DFT results

TaH (Cccm); DFT-r2SCAN; pressure derivative of the highest zone-centre vibrational frequency: 9.14 cm⁻¹ per GPa; Grüneisen constant of the highest-wavenumber vibration at the Brillouin zone centre: 1.28; pressure coefficient of the highest-frequency Raman mode: 9.14 cm⁻¹ per GPa; lowest Grüneisen coefficient of Brillouin-zone-centre vibrations with frequencies exceeding 50 cm⁻¹: 0.44; hydrostatic bulk modulus: 213 GPa
Ca3Ga8 (Immm); r2SCAN, from the optical spectrum; plasma frequency of the Drude term: 4.33 eV
Ta3Sb (Pm-3n); DFT-r2SCAN; average volume per atom: 18.3 Å3/atom [experimental value: volume = 18.24 Å³/atom (diffraction)]
AgCuGa₂Se₄ (I-4, No. 82); DFT-HSE06; magnetic moment: 0.00 μB per atom